DFT results

| Compound | Symmetry | Method | Result | expt. |
|---|---|---|---|---|
| C2H6O6Zn | #14 | r2SCAN+rVV10 | elastic constant C46 -2.5 GPa | - |
| MgAuP | #156 | HSE06 hybrid DFT | theoretical Eg (with SOC) 0.00 eV | - |
| Mg2Pd6B | #225 | r2SCAN meta-GGA | Re εr at 633 nm wavelength -7.9; imaginary part of the dielectric function at 633 nm 22 | - |
| CoNi5Rh2 | I4/mmm | r2SCAN meta-GGA | total magnetic moment per atom 0.96 μ_B/atom | - |
| Fr2KAmF6 | #225 | r2SCAN shifted to the HSE06 gap | threshold energy for direct absorption of 10 per micrometer 7.70 eV; direct absorption coefficient at 589 nm 0.00 per μm; ideal solar cell efficiency for a 0.5 μm thick absorber with direct absorption only 0.1 % | - |
| SrSnSe2F | P4/nmm | r2SCAN meta-GGA | fraction of daylight transmitted by a 10-nm-thick film 72 %; width of the hyperbolic region 0.99 eV; mean imaginary part of the interband dielectric function from 800 to 2500 nm 1.3 | - |
| ScRuAl2 | P21/m | r2SCAN meta-GGA | Sc 3d partial density of states at the Fermi level per eV per Sc atom 0.48; Ru 4d partial density of states at the Fermi level per eV per Ru atom 0.53; Al 3p partial density of states at the Fermi level per eV per Al atom 0.26 | - |
| C5H9Br3O2 | #11 | r2SCAN+rVV10 | V/N 11.5 A^3/atom | volume = 12.21 Å³/atom (160 K, diffraction) |